Computed values

Formula, Space group, Case, Theory, Remark, Result, observed
Hf2YKO6, "Amm2, No. 38", P = 15 GPa, rSCAN, -, hole mass (harmonic mean over directions) 1.427 m_e, -
SnZr2GeO8, "Cmm2, No. 35", -, rSCAN, -, formation energy -2.8 eV/atom, -
Si2N2O, Cmc21, -, SevenNet-0+D3(BJ) (machine-learned potential), -, volume 12 Å³/atom, volume = 11.70 Å³/atom (diffraction)
In5P2As2Sb, I-4m2, -, GFN1-xTB (tight binding), without LO-TO splitting, highest zone-center phonon 334 cm-1, -
Hf2Si3C5, "P3m1, No. 156", -, GLLB-SC, -, electron effective mass 0.85 m_e, -
AlIn3O6, "Cm, No. 8", -, MACE-MPA-0 (machine-learned potential), -, formation energy -2.0 eV/atom, -
Ag3Ni, "Pmm2, No. 25", -, PET-OMat-S (machine-learned potential), -, bulk modulus 107 GPa, -
Ga2BP3, "P3m1, No. 156", -, SCAN, -, volume 17 Å³/atom, -
chalcopyrite silver gallium selenide, -, -, DFT (PBEsol), -, volume 24 Å³/atom, volume = 24.26 Å³/atom (diffraction)
HfTiN2, "P-6m2, No. 187", -, DFT (PBEsol), -, density of states within about 0.2 eV of the Fermi level 0.494 states/eV per atom; mean Fermi velocity 4.995 10⁵ m/s, -
SnGe2Si3N8, Pm, -, DFT (PBE), -, lowest optical phonon at the zone centre (negative if imaginary) 91.07 cm⁻¹; mean electronic relative permittivity 5.032; long-wavelength refractive index (mean over directions) 2.243, -
ZnHgS2, "P63mc, No. 186", -, DFT (PBEsol), -, electron effective mass 0.06 m_e, -
Ta2Se3S, -, sheet, DFT (PBE), -, density of states within about 0.2 eV of the Fermi level 0.711 states/eV per atom, -
La2S3, Pnma, +1.5% biaxial strain in the (001) plane, DFT (PBE), -, "energy relative to the unstrained cell 4.254 meV/atom; mean in-plane stress, positive in tension 1.753 GPa", -
SnSi3CGe3, Cm, -, DFT (PBEsol), -, shortest distance from Si to its first shell of neighbours 1.898 Å; longest distance from Si to its first shell of neighbours 2.384 Å, -
InBAs2, "P-4m2, No. 115", -, DFT (PBE), without LO-TO splitting, highest zone-center phonon 558 cm-1, -
Li2SbNbO6, "R-3, No. 148", -, DFT-LDA, -, volume 10 Å³/atom, -
VMg2O4, "Fd-3m, No. 227", spin-unpolarized, PBE+U, doubtful: it includes the strain energy of another functional's geometry, energy relative to the ferromagnetic start 800.5 meV per V atom, -
MnCdSe2, "Cm, No. 8", "biaxial ε_∥ = +0.8%, (010) plane", DFT (PBEsol), -, electron effective mass 0.16 m_e, -
InMgSe2I, "P2/m, No. 10", -, B3LYP, -, computed smallest direct gap 1.935 eV, -
NiFe7, "C2/m, No. 12", +1.6% axial strain in the [100] direction, DFT (PBE), -, lattice constant a 5.027 Å; lattice constant b 16.12 Å; lattice constant c 2.466 Å; density 7.942 g/cm³; mean distance to the nearest neighbour 2.464 Å; shortest distance from Ni to its first shell of neighbours 2.466 Å, -
cubic lead zirconate, -, starting from the Pm-3m structure, HSE06@PBE, -, computed smallest direct gap 3.496 eV, -
tetragonal tungsten trioxide, "P4/nmm, No. 129", "(110)-plane biaxial strain: -4.5%, cell clamped out of plane", MACE-MPA-0 (machine-learned potential), doubtful; without LO-TO splitting, highest zone-center phonon 1151 cm-1, -
NiFe, C2/m, -, MEAM (force field), -, volume 12 Å³/atom, NiFe (P4/mmm): volume = 11.49 Å³/atom (diffraction)